{"compound": "PbGe13", "space_group": "#119", "method": "PET-OMat-S (machine-learned potential)", "volume [Å³ per atom]": 25}
{"compound": "Ga6Se5S", "space_group": "P3m1", "method": "rVV10", "remark": "without LO-TO splitting", "top zone-centre optical mode [cm-1]": 304}
{"compound": "Ta5Rh", "space_group": "#123", "method": "optB86b-vdW", "near-Fermi-level density of states (DOS, window half-width ≈ 0.2 eV) [states/eV per atom]": 0.822}
{"compound": "V2W", "space_group": "#164", "method": "HSE", "volume [Å³ per atom]": 14}
{"compound": "LiSr2LaSe4", "space_group": "#10", "method": "PET-OMat-S (machine-learned potential)", "minimum optical phonon frequency ω_min at the Γ point (imaginary modes negative) [cm-1]": -60.90}
{"compound": "Rb2MgSiO4", "space_group": "I-42m", "method": "GGA-PBEsol", "minimum optical phonon frequency ω_min at the Γ point (imaginary modes negative) [cm-1]": -51.01, "mean clamped-ion dielectric constant": 2.953, "mean long-wavelength refractive index": 1.718, "refractive index difference ne − no": 0.048}
{"compound": "WV2S5Te", "space_group": "#8", "method": "r2SCAN+D3(BJ)", "mass density [g/cm³]": 5.585, "mean nearest-neighbour distance [angstrom]": 2.388, "a [angstrom]": 12.79, "length of lattice vector b [angstrom]": 3.192, "unit-cell parameter c [angstrom]": 9.892, "cell angle beta (conventional cell) [deg]": 122.4}
{"compound": "TlSbTe2", "space_group": "#160", "method": "LDA", "volume [Å³ per atom]": 32, "experiment": "TlSbTe2 (R-3m): volume = 32.93 Å³/atom (diffraction)"}
{"compound": "HfSe3", "space_group": "#11", "system": "-0.5% biaxial strain parallel to (001)", "method": "HSE06+D3(BJ)", "calculated band-gap energy [eV]": 0.5, "experiment": "unstrained HfSe3 (P21/m): band gap = 1.02 eV"}
{"compound": "BaNb2O6", "space_group": "#12", "method": "HISS+SOC", "calculated lowest direct bandgap [eV]": 6.036, "hole effective mass (harmonic mean over directions) [m0]": 1.318, "GH [GPa]": 46.42, "E_Hill [GPa]": 120.0, "polycrystalline Poisson's ratio ν (Hill average)": 0.292, "longitudinal wave velocity of the polycrystalline aggregate [km s⁻¹]": 5.628, "experiment": "BaNb2O6 (C2221): band gap = 3.77 eV (powder, diffuse reflectance)"}
{"compound": "Zn3Se2Te", "space_group": "#21", "method": "HSE", "calculated lowest direct bandgap [eV]": 1.150}
{"compound": "BaCo2B2", "space_group": "#139", "method": "HSE", "near-Fermi-level density of states (DOS, window half-width ≈ 0.2 eV) [states/eV per atom]": 0.218}